[GFN1-xTB (tight binding)] ordered Sn0.125Si0.375Ge0.5 (space group P-43m, #215): atomic volume = 24.1 A^3/atom
[MACE-MPA-0 (machine-learned potential)] hexagonal LiO (space group P63/mmc): atomic volume = 8.7 A^3/atom [experiment: volume = 8.47 Å³/atom (diffraction)]
[MACE-MPA-0+D3(BJ) (machine-learned potential)] AlInCu2O4 (space group Pnnm, #58): atomic volume = 12.0 A^3/atom
[MACE-MPA-0+D3(BJ) (machine-learned potential)] ScAlO3 (space group P3m1, #156): atomic volume = 11.2 A^3/atom [experiment: ScAlO3 (Pnma): volume = 9.30 Å³/atom (293 K, diffraction)]
[GGA-PBEsol] Al4Sb2AsP (space group P-42m, #111): atomic volume = 25.2 A^3/atom
[LDA] LiCaH3 (space group Pm-3m): atomic volume = 8.8 A^3/atom
[GGA-PBEsol] B3 ZnO: atomic volume = 11.8 A^3/atom [experiment: ZnO (P63mc): volume = 11.80 Å³/atom (diffraction)]
[EAM (force field)] MoTa3 (space group P4/mmm, #123): atomic volume = 17.3 A^3/atom
[r²SCAN] PbSrSn2O6 (space group P4/mmm): atomic volume = 13.5 A^3/atom
[GGA-PBE] Ag2AlGaTe4 (space group I-4): atomic volume = 31.5 A^3/atom
[GGA-PBEsol] ordered PtGe0.5Si0.5 (space group P21/m, #11): atomic volume = 15.5 A^3/atom
[LDA] MoSnS4 (space group Cm, #8): atomic volume = 19.1 A^3/atom
[SevenNet-l3i5 (machine-learned potential)] BiSbP2O8 (space group Pm, #6): atomic volume = 14.2 A^3/atom
[LDA] ordered Al0.8Ga0.2As (space group Cm, #8): atomic volume = 22.4 A^3/atom
[GGA-PBE] InYN2 (space group P4/mmm, #123): atomic volume = 14.0 A^3/atom
[r²SCAN] AlGaAs2 (space group Cm): atomic volume = 22.8 A^3/atom